monoclinic Br6 Ca2 Pb1 in No. 12; r2SCAN+rVV10; hole mass (harmonic mean over directions) 1.488 m_e
tetragonal Ca1 O2 Sr1 in No. 141, +3% [110] uniaxial strain; LDA; theoretical band gap 3.23 eV
tetragonal Ag1 Rh2 Y3 in No. 123, -1.5% (001) biaxial strain; r²SCAN (remark: doubtful); density of states within about 0.2 eV of the Fermi level 0.710 states/eV per atom; energy relative to the unstrained cell 4.555 meV/atom
rhombohedral Al1 In4 P1 Sb4 in No. 160; r²SCAN; theoretical band gap 0.00 eV
HfV5Sn2 in P-4m2; PET-OMat-S (machine-learned potential); bulk modulus 129 GPa
Cd2Zn2Se3Te in C2; LDA; theoretical band gap 0.67 eV
orthorhombic Bi2 O5 Ti1 in No. 36; PET-OMat-S (machine-learned potential); volume 16.1 Å³/atom
tetragonal Sn1 Ti2 Zn1 in No. 123, same cell size and shape as Ti2ZnAl; PBEsol; phonon-limited resistivity at 300 K 24.7 μΩ cm
CaSe in F-43m; HSE06; theoretical band gap 4.09 eV; vs expt.: CaSe (NaCl structure, Fm-3m): band gap = 3.85 eV (2 K, indirect, X-Gamma)
hexagonal In1 Zn6 Zr2 in No. 191; rev-vdW-DF2 (remark: doubtful: it includes the strain energy of another functional's geometry); energy of formation -0.18 eV/atom
orthorhombic B2 In1 Nb2 in No. 65; HSE06 (remark: without LO-TO splitting); top optical phonon 998 cm-1
Lu2S2Te in Immm; HSE06; theoretical band gap 2.47 eV
trigonal Ca1 La1 Pt2 Zn2 in No. 164, same cell size and shape as SrLaPt2Zn2; PBEsol; lowest optical phonon at the zone centre (negative if imaginary) 50.63 cm⁻¹
trigonal Hf2 S1 Se3 in No. 164; r2SCAN+D3(BJ); theoretical band gap 0.87 eV; vs expt.: Hf2 S1 Se3 (alloy, P-3m1): band gap = 1.35 eV (300 K, optical absorption edge)
Pt2RhCu3 in P4/mmm; r2SCAN+D3(BJ); energy of formation -0.05 eV/atom
trigonal Ge3 S3 Se2 Te1 in No. 156, same cell size and shape as Hf3S3Se2Te; HSE06; density of states within about 0.2 eV of the Fermi level 0.276 states/eV per atom